DFT (PBE) run on trirutile CoSb2O6 finished: density of states within about 0.4 eV of the Fermi level = 0.170 states/eV per atom, spin polarisation near the Fermi level = -76.69 %, largest spin moment on one atom = 2.732 μB; vs experimental value: ordered moment = 3.3 μB (powder, for Co, neutron diffraction)
rev-vdW-DF2 run on Ta5N6 [P63/mcm], +4.5% biaxial strain in the (10-10) plane finished: density of states within about 0.4 eV of the Fermi level = 0.290 states/eV per atom
rVV10 run on Cd3 Pb3 S1 Te5 [Pmmm, No. 47] (remark: doubtful) finished: density of states within about 0.4 eV of the Fermi level = 0.201 states/eV per atom
PBE+SOC run on Ga3N2As [P3m1] finished: density of states within about 0.4 eV of the Fermi level = 0.112 states/eV per atom
r²SCAN+D4 run on Al3 B5 N8 [P3m1, No. 156] finished: density of states within about 0.4 eV of the Fermi level = 0.163 states/eV per atom
DFT-LDA run on C1 Cl12 Ga7 [R-3, No. 148], at a pressure of 4 GPa finished: density of states within about 0.4 eV of the Fermi level = 0.161 states/eV per atom
DFT (PBEsol) run on As2 Cd1 Fe1 Na2 [P-4m2, No. 115], ferromagnetic (100) sheets with alternating magnetization (remark: doubtful) finished: density of states within about 0.4 eV of the Fermi level = 0.657 states/eV per atom
DFT (r2SCAN) run on Ga3 Hf3 Ti2 [P6_3/mcm, No. 193], -1.6% (0001) biaxial strain finished: density of states within about 0.4 eV of the Fermi level = 0.597 states/eV per atom, spin polarisation near the Fermi level = -6.37 %, largest spin moment on one atom = 0.533 μB
DFT (r2SCAN) run on ordered PdGe0.125Si0.875 [Pm, No. 6], in the unit cell of Ni8GeSi7 finished: density of states within about 0.4 eV of the Fermi level = 0.194 states/eV per atom
DFT (PBE) run on Mn1 Te2 [Pa-3, No. 205] finished: density of states within about 0.4 eV of the Fermi level = 0.713 states/eV per atom, spin polarisation near the Fermi level = -19.71 %, shear modulus (Hill average) = 24.51 GPa, Young's modulus (Hill average) = 62.61 GPa, elastic constant C11 = 90.06 GPa, elastic constant C12 = 25.21 GPa
DFT (r2SCAN) run on ReMoO6 [Cmmm], -0.75% biaxial strain in the (100) plane (remark: doubtful) finished: density of states within about 0.4 eV of the Fermi level = 0.213 states/eV per atom
DFT (r2SCAN) run on Mo3 S5 Se3 Ti1 [P3m1, No. 156] finished: density of states within about 0.4 eV of the Fermi level = 0.184 states/eV per atom